First-principles data

| Compound | Space group | Case | Method | Remark | Cell volume per atom [Å³ per atom] | measured |
|---|---|---|---|---|---|---|
| R-phase BiFeO3 | - | (0001) in-plane biaxial strain of +1.5% | MACE-MPA-0 (machine-learned potential) | - | 13.4 | unstrained BiFeO3 (R3c): volume = 12.48 Å³/atom (diffraction) |
| Ge3Si | P-6m2, no. 187 | -1% uniaxial deformation along [0001] | GFN1-xTB (tight binding) | - | 23.6 | - |
| GeSi5 | P3m1 | at 3 GPa | DFT (PBEsol) | - | 19.9 | - |
| Se8Sn2TiZr | P2/m, no. 10 | - | PBE+D3(BJ) | - | 24.3 | - |
| HfSi4Ti2W | Pm, no. 6 | - | DFT (PBEsol) | - | 14.9 | - |
| Ga2SSe | P-6m2, no. 187 | - | SevenNet-0+D3(BJ) (machine-learned potential) | - | 22.9 | - |
| WSnTe4 | P3m1 | at 1.5 GPa | rev-vdW-DF2 | - | 27.3 | - |
| FeMnPdPt | Cmmm, no. 65 | - | SevenNet-0 (machine-learned potential) | doubtful: it relaxed to a cell whose proportions differ from the given one's by over 8% | 12.9 | - |